Simulation summary

DFT (PBE) predicts that TaWCN (Pmm2) has a unit-cell edge length a of 2.870 Å, a unit-cell parameter b of 2.946 Å, a cell parameter along the c axis of 5.095 Å, a crystal density of 15.07 g/cm³ and a mean nearest-neighbour (NN) spacing of 2.221 Å.

LAK gives Cu2Al3 (R-3m) (remark: doubtful: it includes the strain energy of another functional's geometry) a ΔH_f of -0.09 eV per atom.

DFT (PBEsol) gives Zn6S5Se (P3m1) (-3% biaxial strain in the (0001) plane) a CBM effective mass of 0.16 m_e.

DFT (LDA) gives pseudocubic CdIn2Se4 ((001) plane strained biaxially by +1%, remaining dimensions unchanged) a directionally averaged hole effective mass (harmonic mean) of 0.740 m_e.

DFT (PBEsol) predicts that tetragonal strontium palladium arsenide (SrPd2As2) (I4/mmm, No. 139) (under biaxial strain of +3% in the (001) plane) (remark: doubtful: the k-mesh, or the interpolation on it, may be too coarse) has a density of states N(E) averaged over approximately E_F ± 0.2 eV of 0.395 states/eV per atom.

DFT (PBEsol) gives wurtzite GaN (-2% [1-100] uniaxial strain) a lowest zone-centre optic mode frequency (negative when imaginary) of 134.2 1/cm.

hybrid DFT (HSE06) predicts that trigonal Al2GaNSb2 (P3m1, No. 156) has a calculated band gap of 0.00 eV.

DFT (LDA) predicts that CsICl2 (R-3m) has a unit-cell edge length a of 6.017 Å, a cell parameter along the c axis of 12.03 Å, a crystal density of 4.370 g/cm³ and a mean nearest-neighbour (NN) spacing of 2.766 Å. Experiment gives it a = 6.326, c = 12.212 Å (diffraction) and a density of 3.86 g/cm³.

DFT (PBEsol) predicts that cubic barium silver antimonide (Ba2AgSb) (Fm-3m, No. 225) ((001) plane strained biaxially by +3%, remaining dimensions unchanged) has a mean nearest-neighbour (NN) spacing of 3.626 Å, a minimum first-shell coordination distance d_min of Sb of 3.626 Å and a longest Sb–neighbour distance in the first coordination sphere of 3.626 Å.

PBE0 predicts that orthorhombic indium gallium aluminum arsenide (In2GaAlAs4) (Fmm2, No. 42) has a calculated direct band gap of 1.561 eV.

DFT (PBEsol) gives ZnSc2O4 spinel a CBM effective mass of 0.43 m_e.

DFT (r2SCAN) predicts that trigonal gallium aluminum nitride (GaAlN2) (P3m1, No. 156) (under biaxial strain of +1.5% in the (0001) plane) has a calculated band gap of 2.95 eV.

DFT (PBE) gives orthorhombic C3Si5 (Amm2, No. 38) (remark: doubtful: it includes the strain energy of another functional's geometry) a ΔH_f of 0.51 eV per atom.

DFT (r2SCAN) gives orthorhombic VGeSi (F222, No. 22) a crystal density of 6.223 g/cm³, a mean nearest-neighbour (NN) spacing of 2.501 Å, a unit-cell edge length a of 4.638 Å, a unit-cell parameter b of 8.232 Å, a cell parameter along the c axis of 8.480 Å and a V-site bond length averaged over the 10 nearest neighbours of 2.636 Å.

PW91 gives ZrMoN2 (P-6m2) (at 10 GPa) a density of states N(E) averaged over approximately E_F ± 0.2 eV of 0.529 states/eV per atom and an average v_F of 2.706 10⁵ m/s.

MACE-MPA-0 (machine-learned potential) gives monoclinic Au2CuSn3 intermetallic (C2/m, No. 12) (-1% [010] uniaxial strain) a mean atomic volume of 22.3 Å^3/atom.

DFT (PBEsol) predicts that orthorhombic GeSi7 (Cmm2, No. 35) (P = 4.5 GPa) (remark: doubtful: the gap is so narrow that the bands may be crossed or inverted) has a calculated band gap of 0.08 eV.

rev-vdW-DF2 gives orthorhombic molybdenum oxide (MoO3) (Cmcm, No. 63) (+1.2% [001] uniaxial strain) a strain energy per atom of 1.498 meV per atom and an axial stress under uniaxial loading (tensile positive) of 3.196 GPa.

DFT (PBE) gives rhombohedral Ca2HgB2O6 (R-3m, No. 166) a CBM effective mass of 0.34 m_e.

PET-OMAD-S+D3(BJ) (machine-learned potential) predicts that WZ InP (under biaxial strain of +2% in the (0001) plane) has a lowest zone-centre optic mode frequency (negative when imaginary) of 53.54 1/cm.

DFT (r2SCAN) gives cubic Ru3RhAl4 intermetallic (Im-3m, No. 229) a mean atomic volume of 13.2 Å^3/atom.

PET-OMat-S (machine-learned potential) predicts that monoclinic copper chromium hafnium selenide (CuCrHfSe4) (P2/m, No. 10) has a lowest zone-centre optic mode frequency (negative when imaginary) of -47.74 1/cm.

MACE-MPA-0+D3(BJ) (machine-learned potential) gives rhombohedral gallium indium oxide (GaInO3) (R-3, No. 148) a ΔH_f of -1.92 eV per atom.

PBE+U gives tetragonal lithium magnesium chromium oxide (LiMg6CrO8) (P4/mmm, No. 123) a mean atomic volume of 9.4 Å^3/atom.